Calculated properties

PBE+D3 gives MgO [Fm-3m] a mean atomic volume of 9 A^3/atom. When it is measured, the volume is 9.31 Å³/atom (296 K, diffraction).

MACE-MPA-0 (machine-learned potential) gives RuCuGa4 [Pmmm] (+1.5% biaxial strain in the (001) plane) a mean atomic volume of 16 A^3/atom.

DFT-PBE gives TaNb2HfC3 [R3m] a mean atomic volume of 13 A^3/atom.

MACE-MPA-0 (machine-learned potential) predicts that KMo2S6 [Fd-3m] has a mean atomic volume of 25 A^3/atom.

DFT-PBEsol predicts that ReO3-type tungstia (+0.75% biaxial strain in the (110) plane) has a mean atomic volume of 14 A^3/atom. As measured, unstrained WO3 (P21/c) has a volume of 13.22 Å³/atom (diffraction).

DFT-PBE gives ordered Al0.5Ga1.5O3 [R3] (+3% biaxial strain in the (0001) plane) a mean atomic volume of 10 A^3/atom.

GFN1-xTB (tight binding) predicts that ordered Sn0.125Ge0.25Si0.625 [P3m1] (at 6 GPa) has a mean atomic volume of 22 A^3/atom.

DFT-PBE predicts that CsCrP2Se7 [C2] (-0.5% uniaxial strain along [100]) has a mean atomic volume of 32 A^3/atom.

Stillinger-Weber (force field) predicts that elemental silicon (Si) [I-43m] (+2.4% uniaxial strain along [001]) has a mean atomic volume of 23 A^3/atom. As measured, unstrained Si (Fd-3m) has a volume of 20.02 Å³/atom (300 K, diffraction).

DFT (LDA) predicts that Pt4Au3 [R3m] (+3% uniaxial strain along [0001]) has a mean atomic volume of 16 A^3/atom.

revPBE gives dhcp aluminium [P63/mmc] (+3% biaxial strain in the (0001) plane) a mean atomic volume of 17 A^3/atom. Experimentally, unstrained Al (Fm-3m) has a volume of 16.41 Å³/atom (diffraction).

DFT (LDA) gives MoTe2 [P21/m] (+2% biaxial strain in the (001) plane) a mean atomic volume of 25 A^3/atom. Measurements on unstrained MoTe2 (P63/mmc) find a volume of 24.96 Å³/atom (diffraction).

PBE+U gives Rb2Ni3MnF12 [R-3m] a mean atomic volume of 15 A^3/atom.

BLYP+D3 gives beta-GaSe [P63/mmc] a mean atomic volume of 26 A^3/atom. Experimentally, GaSe (P63/mmc) has a volume of 24.13 Å³/atom (diffraction).

GFN1-xTB (tight binding) predicts that In6AlP4As3 [R3m] (+0.5% uniaxial strain along [0001]) has a mean atomic volume of 26 A^3/atom.

GFN1-xTB (tight binding) gives SnSi5C3Ge3 [Cm] a mean atomic volume of 16 A^3/atom.

DFT-PBE gives Pd5Hg [P3m1] (-1% biaxial strain in the (11-20) plane) a mean atomic volume of 16 A^3/atom.

PET-MAD-S 1.6 (machine-learned potential) gives SnSi5C6 [P3m1] a mean atomic volume of 11 A^3/atom.

DFT-r2SCAN gives TiPt2PdSi4 [Pm] (-1.5% biaxial strain in the (001) plane) a mean atomic volume of 15 A^3/atom.

WC gives NiAgCu2 [R-3m] a mean atomic volume of 13 A^3/atom.

PET-OMat-S (machine-learned potential) gives Ba2TiSnO6 [Pmm2] (+0.5% uniaxial strain along [001]) a mean atomic volume of 14 A^3/atom.

DFT (LDA) predicts that Cs2TlBiF6 [Fm-3m] has a mean atomic volume of 22 A^3/atom. Experimentally, it has a volume of 23.01 Å³/atom (diffraction).

DFT-PBE gives IrAl [P3m1] a mean atomic volume of 15 A^3/atom.

DFT-r2SCAN predicts that Ge5SiN8 [I-4] (-1% biaxial strain in the (001) plane) has a mean atomic volume of 11 A^3/atom.

SevenNet-l3i5 (machine-learned potential) gives theta-TaN [P-6m2] a mean atomic volume of 11 A^3/atom. Experiment gives TaN (P-6m2) a volume of 10.78 Å³/atom (diffraction).

vdW-DF2 predicts that Hg2SnSe2Te [P3m1] (at 1.5 GPa) has a mean atomic volume of 29 A^3/atom.

PBE+U gives KVW2O8 [Imma] a mean atomic volume of 13 A^3/atom.

PBE+U predicts that HgV3O7 [R-3] has a mean atomic volume of 14 A^3/atom.

SevenNet-0 (machine-learned potential) gives ZrHfMn [Imma] a mean atomic volume of 18 A^3/atom.

DFT-PBEsol gives ZrGeSi [C2/c] (-1.2% uniaxial strain along [001]) a mean atomic volume of 17 A^3/atom.

MACE-MPA-0 (machine-learned potential) gives CdTi4P4S [I4/mmm] (at 8 GPa) a mean atomic volume of 17 A^3/atom.

PET-OMAD-S+D3(BJ) (machine-learned potential) gives ordered AlSe0.25S0.75 [P3m1] a mean atomic volume of 21 A^3/atom.